Computed values

| Formula | Space group | experiment | Functional | Volume [Å³ per atom] |
|---|---|---|---|---|
| trigonal CuLi$_2$B | #164 | - | r²SCAN+rVV10 | 12.5 |
| rhombohedral In$_7$Nb$_2$C | #166 | - | r2SCAN meta-GGA | 22.0 |
| CdIn4I2Br4 | P4/mnc | - | r²SCAN+rVV10 | 32.3 |
| rhombohedral PdNiTe$_2$ | #160 | - | r2SCAN meta-GGA | 21.9 |
| tetragonal Cu$_2$TlS$_2$ | #139 | volume = 19.09 Å³/atom (diffraction) | r²SCAN+rVV10 | 18.8 |
| α-MnSe | Fm-3m | volume = 20.66 Å³/atom (diffraction) | r²SCAN+rVV10 | 19.6 |
| rhombohedral NiSrF$_6$ | #148 | NiSrF6 (R-3m): volume = 12.02 Å³/atom (diffraction) | r²SCAN+U | 11.9 |
| FeNiGe | P63/mmc | - | r2SCAN meta-GGA | 12.1 |
| hexagonal Zn$_3$Nd$_2$P$_4$ | #194 | - | r²SCANh | 21.3 |
| orthorhombic AsTeI | #62 | - | r²SCAN+D4 | 32.3 |
| hexagonal RhScP | #189 | - | r2SCAN meta-GGA | 15.1 |
| orthorhombic Ni$_2$ScLuB$_8$ | #38 | - | r2SCAN meta-GGA | 9.0 |
| monoclinic RbBS$_8$ | #5 | - | r2SCAN meta-GGA | 25.8 |
| RbCd2 | Imma | - | DFT-LDA | 30.0 |
| tetragonal BeOsGe | #129 | - | r2SCAN meta-GGA | 12.6 |
| CaZnOSe | P63mc | - | r2SCAN meta-GGA | 18.7 |
| tetragonal Pb$_5$AgNa | #123 | - | r²SCAN+rVV10 | 28.3 |
| monoclinic Ba$_5$O$_6$ | #8 | - | r2SCAN meta-GGA | 20.2 |
| orthorhombic Ga$_3$MgEr | #74 | - | r2SCAN meta-GGA | 18.8 |
| monoclinic UCs$_2$O$_2$I$_4$ | #12 | - | r2SCAN meta-GGA | 44.2 |
| rhombohedral Ta$_2$AgNaO$_6$ | #146 | - | r2SCAN meta-GGA | 12.0 |
| hexagonal HgMgBa | #194 | - | r2SCAN meta-GGA | 34.1 |
| cubic ordered Cs$_{0.5}$Rb$_{0.5}$Au | #225 | - | r2SCAN meta-GGA | 36.9 |
| monoclinic Ir$_2$Lu$_5$ | #15 | volume = 23.72 Å³/atom (diffraction) | r²SCAN+rVV10 | 23.8 |
| monoclinic barium pyrosulfate | #5 | - | r2SCAN meta-GGA | 14.2 |
| tetragonal ordered Na$_{0.5}$Li$_{0.5}$In | #123 | - | r²SCAN+rVV10 | 22.9 |
| monoclinic HgRbF$_3$ | #11 | HgRbF3 (Pm-3m): volume = 17.86 Å³/atom (diffraction) | r2SCAN meta-GGA | 24.5 |
| TlLu(SO4)2 | C2/m | - | r²SCAN+rVV10 | 15.8 |
| cubic PdRhNb$_6$ | #200 | - | r²SCAN+rVV10 | 17.0 |
| triclinic potassium persulfate | #2 | volume = 14.60 Å³/atom (diffraction) | HSE06 hybrid DFT | 16.4 |
| NaBa4B3P6 | Im-3m | - | r2SCAN meta-GGA | 28.9 |
| trigonal Ni$_3$Ti$_2$KSb$_3$ | #156 | - | r2SCAN meta-GGA | 20.9 |